PoHgSe2 in C2/m | HSE06+D3 | theoretical minimum vertical band gap: 1.160 eV | m_h* (harmonic average over directions): 0.500 m0
MgCdSTe in R3m, (11-20) surface, 10.8 Å film | hybrid DFT (HSE06) | theoretical minimum vertical band gap: 2.248 eV
half-Heusler ZrPdGe (110), 4.3 Å film | LAK | theoretical minimum vertical band gap: 0.694 eV
KCO2H (100) in Cmcm, 5.8 Å film | HISS | theoretical minimum vertical band gap: 7.516 eV
In2AlPAs2 (100) in I-4m2, 4.2 Å film | DFT (PBEsol) | theoretical minimum vertical band gap: 1.606 eV
KNaGe2As2, (11-20) film, about 8 Å thick, with Ag for the outermost Na | DFT-LDA (remark: doubtful: the cells may differ in a second way, such as a distortion that only some of them made, so their differences needn't come from the stated change) | theoretical minimum vertical band gap: 0.773 eV
Ga3AlPSb3 (11-20) in P3m1, 8.4 Å film | HISS+SOC | theoretical minimum vertical band gap: 1.851 eV
InSbTe3 in Pnma | HSE06+D3(BJ) | theoretical minimum vertical band gap: 1.206 eV | m_h* (harmonic average over directions): 0.408 m0
Ti2GeO6 (110) in C2/c, 7.7 Å film | DFT (r2SCAN) | theoretical minimum vertical band gap: 4.173 eV
Ba2InPbP (010) in P2_1/m, 9.5 Å film | hybrid DFT (HSE06) | theoretical minimum vertical band gap: 0.309 eV
RaPbTeO6 in P312, (11-20) surface, 5.5 Å film | hybrid DFT (HSE06) | theoretical minimum vertical band gap: 3.355 eV
Mo2SSe2Te in C2/m, nanosheet, 2 layers | r2SCAN+D3(BJ) | theoretical minimum vertical band gap: 1.425 eV
PoGa2Se4 in I4/m | DFT (PBEsol) | theoretical minimum vertical band gap: 1.412 eV
Cd2Zn2Se3Te (11-20) in R3m, 8.4 Å film | HISS+SOC | theoretical minimum vertical band gap: 2.470 eV
Ge3C2 (110) in Imm2, 8.1 Å film | DFT (PBEsol) (remark: doubtful: the gap is so narrow that the bands may be crossed or inverted) | theoretical minimum vertical band gap: 0.327 eV
Cu2SiS3 (100) in Cmc2_1, 16.2 Å film | DFT (PBEsol) | theoretical minimum vertical band gap: 1.691 eV; vs lab value: bulk Cu2SiS3 (Cc): band gap = 2.56 eV (powder)